Computed values

| crystal | symmetry | case | experiment | functional | remark | volume [Å³/atom] |
|---|---|---|---|---|---|---|
| 33R-SiC | - | +2.4% biaxial strain in the (10-10) plane | unstrained SiC (P3m1): volume = 10.35 Å³/atom (diffraction) | r2SCAN | - | 11 |
| beta-FeSi$_{2}$ | - | -3% biaxial strain in the (100) plane | unstrained FeSi2 (Cmce): volume = 12.54 Å³/atom (diffraction) | PBEsol | - | 12 |
| La$_{4}$Cu$_{4}$As$_{3}$P | Imm2 | at 6 GPa | - | PBEsol | - | 19 |
| Rb$_{4}$AuI$_{2}$Cl | P2/m | - | - | HSE06 | - | 46 |
| Ru$_{2}$CuAl$_{4}$ | R$\bar{3}$m | - | - | PBEsol | - | 14 |
| Be$_{2}$HgSSe$_{2}$ | Cmc2$_{1}$ | - | - | r2SCAN | - | 20 |
| Zr$_{3}$Ir$_{2}$Cu | Cmmm | - | - | PBEsol | - | 17 |
| cotunnite HfO2 | Pnma | +1.5% biaxial strain in the (001) plane | unstrained HfO2 (P21/c): volume = 11.53 Å³/atom (diffraction) | PBEsol | - | 10 |
| YCuSTe | R$\bar{3}$m | - | - | r²SCAN+rVV10 | - | 24 |
| AlIn$_{3}$Br$_{12}$ | C2 | - | - | rev-vdW-DF2 | - | 30 |
| KScIn$_{2}$Br$_{6}$ | R3 | R3 order with 100% unlike pairs | - | PBEsol | - | 35 |
| Mg$_{3}$HgN$_{2}$O | P4/mmm | - | - | CHGNet 0.3.0 (machine-learned potential) | - | 12 |
| Nb3Cu | Pm-3n | - | - | PET-OMat-S (machine-learned potential) | - | 17 |
| Co2Ni2In2BiSb | Pm | - | - | PBEsol | - | 17 |
| Pb$_{3}$Au$_{2}$Zn$_{2}$P$_{4}$ | P$\bar{3}$m1 | - | - | PBEsol | - | 21 |
| Sn$_{2}$MnTe$_{4}$ | C2/m | spins parallel | - | LDA | - | 28 |
| C$_{12}$H$_{4}$I$_{4}$O$_{2}$S$_{4}$ | P$\bar{1}$ | at 3 GPa | C12H4I4O2S4 (P-1) at ambient pressure: volume = 17.76 Å³/atom (300 K, diffraction) | r²SCAN+D3(BJ)-ATM | - | 15 |
| Co$_{3}$Pt$_{2}$ | P$\bar{3}$m1 | - | - | EAM (force field) | - | 13 |
| TiRuSi | Pnma | -2% uniaxial strain along [010] | unstrained TiRuSi (Ima2): volume = 14.16 Å³/atom (diffraction) | HSE12s | - | 14 |
| Ti$_{5}$Co$_{4}$Ag | P4/mmm | +1% uniaxial strain along [110] | - | PBEsol | - | 13 |
| Rb$_{2}$MnBr$_{4}$ | I4/mmm | - | - | PBEsol | not the ground state | 33 |
| hexagonal close-packed Ar | - | - | - | CHGNet 0.3.0+D3(BJ) (machine-learned potential) | - | 41 |
| Sn3As4 | P-43m | at 1 GPa | - | PBEsol | - | 27 |
| CSi$_{5}$ | P2/c | - | - | GFN1-xTB (tight binding) | - | 18 |
| Hf2Ti2C3O | R-3m | at 15 GPa | - | r2SCAN | - | 11 |
| IAtCl$_{2}$ | P$\bar{1}$ | - | - | r²SCAN+D3(BJ) | - | 36 |
| Sc9Al3N2 | P-3m1 | +3% biaxial strain in the (0001) plane | - | PBEsol | - | 19 |
| C$_{8}$H$_{9}$NOS | P$\bar{1}$ | at 1.5 GPa | C8H9NOS (P-1) at ambient pressure: volume = 10.35 Å³/atom (223 K, diffraction) | HSE06+D3(BJ) | - | 9 |
| SnSTe | P2$_{1}$/m | - | - | rVV10 | - | 30 |
| SrCu2BiF8 | P-1 | - | - | PBEsol | - | 14 |
| Mo2TiPtSe8 | P2/m | at 2 GPa | - | r²SCAN+rVV10 | - | 21 |
| Cu3AsS4 | P-43m | +2% biaxial strain in the (111) plane | unstrained Cu3AsS4 (Pmn21): volume = 18.46 Å³/atom (diffraction) | BEEF-vdW | - | 20 |